Calculated properties

Q: What does SevenNet-l3i5 (machine-learned potential) give for LiSbO₃ [R-3, No. 148]?
A: The V/N is 11.8 Å3/atom.
When LiSbO3 (Pnna) is measured, the volume is 10.78 Å³/atom (diffraction).

Task: estimate the DFT-PBEsol result for ordered In₀.₅Al₀.₅P₀.₇₅Sb₀.₂₅ [Amm2, No. 38].
Answer: V/N 24.8 Å3/atom

Task: estimate the DFT-PBEsol result for Mn₂FeCoNi₁₂ [I4/mmm, No. 139].
Answer: V/N 10.7 Å3/atom

Task: estimate the DFT-PBE result for Be₃La₂As₄ [P-6m2, No. 187].
Answer: V/N 24.5 Å3/atom

Task: estimate the PET-MAD-S 1.6 (machine-learned potential) result for Cu2Al3 [P-3m1].
Answer: V/N 14.6 Å3/atom

Q: What does DFT-PBEsol give for alpha-Ga₂O₃ [R-3c, No. 167]?
A: The V/N is 9.7 Å3/atom.
Measurements on Ga2O3 (C2/m) find a volume of 10.44 Å³/atom (273 K, diffraction).

Q: What does MACE-MPA-0 (machine-learned potential) give for CoSn₂ [I4/mcm, No. 140]?
A: The V/N is 18.6 Å3/atom.
In the lab, it shows a volume of 18.42 Å³/atom (diffraction).

Task: estimate the MACE-MPA-0 (machine-learned potential) result for BaSrTiNbO₆ [Pmmm, No. 47].
Answer: V/N 13.4 Å3/atom

Q: What does DFT-r2SCAN give for SnSi3C4 [Cm]?
A: The V/N is 12.0 Å3/atom.

Q: What does GFN1-xTB (tight binding) give for SiC [C2, No. 5]?
A: The V/N is 11.5 Å3/atom.
As measured, SiC (R3m) has a volume of 10.33 Å³/atom (diffraction).

Q: What does SCAN give for LaLuY2O6 [Pm]?
A: The V/N is 14.0 Å3/atom.

Task: estimate the WC result for SnSi [F-43m].
Answer: V/N 27.4 Å3/atom